DFT results

[r2SCAN] LaCu2InO4 (P-3m1), -3% isotropic strain within the (0001) plane (remark: without LO-TO splitting): highest-frequency Γ mode without LO–TO splitting = 714 cm^-1
[r2SCAN] TiV2C2 (R-3m) (remark: without LO-TO splitting): highest-frequency Γ mode without LO–TO splitting = 671 cm^-1
[SevenNet-l3i5 (machine-learned potential)] CaYCuS3 (C2/m) (remark: without LO-TO splitting): highest-frequency Γ mode without LO–TO splitting = 305 cm^-1
[r2SCAN] Cu2CdGeSTe3 (Cm) (remark: without LO-TO splitting): highest-frequency Γ mode without LO–TO splitting = 310 cm^-1
[PET-OMat-S (machine-learned potential)] Au4Cu (I4/mmm) (remark: without LO-TO splitting): highest-frequency Γ mode without LO–TO splitting = 183 cm^-1
[PBEsol+D3(BJ)] strontium carbonate (SrCO3) (R3m), +2% uniaxial deformation along [1-100], cell otherwise fixed (remark: without LO-TO splitting): highest-frequency Γ mode without LO–TO splitting = 1436 cm^-1; vs experimental value: unstrained SrCO3 (Pnma): highest zone-centre phonon 1546 cm⁻¹ (298 K, Raman spectroscopy)
[PBEsol] Ba2CuS3 (Immm) (remark: without LO-TO splitting): highest-frequency Γ mode without LO–TO splitting = 312 cm^-1
[r2SCAN] ordered Mg0.5Cd0.5Te (R3m) (remark: without LO-TO splitting): highest-frequency Γ mode without LO–TO splitting = 251 cm^-1
[PET-OMat-S (machine-learned potential)] InGaNBi (Pmn21), lattice fixed to that of InGaNSb (remark: without LO-TO splitting): highest-frequency Γ mode without LO–TO splitting = 524 cm^-1
[PBEsol] RhAl3S6 (R-3), +1.6% uniaxial strain along [0001], other dimensions held (remark: without LO-TO splitting): highest-frequency Γ mode without LO–TO splitting = 392 cm^-1
[MACE-MPA-0 (machine-learned potential)] Ta2Nb3VC6 (P3m1) (remark: without LO-TO splitting): highest-frequency Γ mode without LO–TO splitting = 683 cm^-1
[vdW-DF-cx] RbLi2SbBr6 (R-3), -1.6% biaxial strain in the (0001) plane (remark: without LO-TO splitting): highest-frequency Γ mode without LO–TO splitting = 319 cm^-1
[SG4] Ag2HgGeSe2Te2 (Fmm2), -3% axial strain in the [100] direction (remark: without LO-TO splitting): highest-frequency Γ mode without LO–TO splitting = 245 cm^-1
[PBEsol] TiRhAg2 (I4/mmm), under 4.5 GPa pressure (remark: without LO-TO splitting): highest-frequency Γ mode without LO–TO splitting = 245 cm^-1
[PET-OMat-S (machine-learned potential)] RhBiSe (P213), under 10 GPa pressure (remark: without LO-TO splitting): highest-frequency Γ mode without LO–TO splitting = 244 cm^-1
[HISS] Sc6InN7 (Immm) (remark: without LO-TO splitting): highest-frequency Γ mode without LO–TO splitting = 708 cm^-1
[AM05] BaCo2C2 (I4/mmm) (remark: without LO-TO splitting): highest-frequency Γ mode without LO–TO splitting = 623 cm^-1
[PET-OMat-S (machine-learned potential)] RbNaSe (P4/nmm) (remark: without LO-TO splitting): highest-frequency Γ mode without LO–TO splitting = 189 cm^-1
[r2SCAN] Ti3Pt4 (I4/mmm) (remark: without LO-TO splitting): highest-frequency Γ mode without LO–TO splitting = 273 cm^-1
[PET-MAD-S 1.6 (machine-learned potential)] TiRuCN (P-3m1) (remark: without LO-TO splitting): highest-frequency Γ mode without LO–TO splitting = 695 cm^-1
[r2SCAN+rVV10] zinc metastannate (ZnSnO3) (C2/m) (remark: without LO-TO splitting): highest-frequency Γ mode without LO–TO splitting = 685 cm^-1
[PBEsol] LiIrS2 (P-3m1) (remark: without LO-TO splitting): highest-frequency Γ mode without LO–TO splitting = 354 cm^-1
[r2SCAN] RbLiZnF6 (P312), +0.75% axial strain in the [0001] direction (remark: without LO-TO splitting): highest-frequency Γ mode without LO–TO splitting = 488 cm^-1
[r2SCAN] rutile GeO2 (P42/mnm) (remark: without LO-TO splitting): highest-frequency Γ mode without LO–TO splitting = 855 cm^-1; vs experimental value: highest zone-centre phonon 873 cm⁻¹ (rutile-type, 300 K, micro-Raman spectroscopy)